We ran GFN1-xTB (tight binding) on a freestanding sheet of WS2 (uniaxial strain εxx = +4.5%, x ∥ shortest lattice vector) and found that its lowest optical phonon at the zone centre (negative if imaginary) is 294.7 cm⁻¹.
When CdHgSSe (No. 156) is calculated with Stillinger-Weber (force field) (remark: without LO-TO splitting), the highest zone-center phonon frequency is 345 cm⁻¹.
We ran rigid-ion Morse (force field) on MgAl2O4 (No. 74) and found that its volume is 9.1 Å³ per atom. Experimentally, MgAl2O4 (Fd-3m) has a volume of 9.87 Å³/atom (diffraction).
When 3C-GeC (under uniaxial strain of +3.6% in the [111] direction, other dimensions fixed) is calculated with HSE06+D3(BJ)-ATM, the computed smallest direct gap is 3.677 eV.
We ran GGA-PBEsol on HfZrSi2Se8 (No. 21) and found that its formation energy is -0.60 eV per atom.
When In2Al2O3S3 (No. 146) is calculated with MACE-MPA-0 (machine-learned potential), the formation energy is -1.34 eV per atom.
When BaSrRuHfO6 (No. 216) is calculated with HSEsol, the largest spin moment on one atom is 1.179 μB.
We ran SCAN on Si8C3Ge5 (No. 6) (at 8 GPa) and found that its density of states within about 0.4 eV of the Fermi level is 0.119 states/eV per atom.
When LuY (R-3m) is calculated with SevenNet-l3i5 (machine-learned potential), the elastic Debye temperature is 155.4 K.
We ran GGA-PBE on AgLi3Se2 (No. 166) and found that its hole mass (harmonic mean over directions) is 0.595 m_e.
When ordered Hg0.5Zn0.5S (No. 8) (uniaxial strain ε = +1.5% along [010]) is calculated with HSE06@PBE, the computed band gap is 1.49 eV.
When InN (No. 194) is calculated with GFN1-xTB (tight binding), the volume is 15.2 Å³ per atom. Experiment gives InN (P63mc) a volume of 15.39 Å³/atom (diffraction).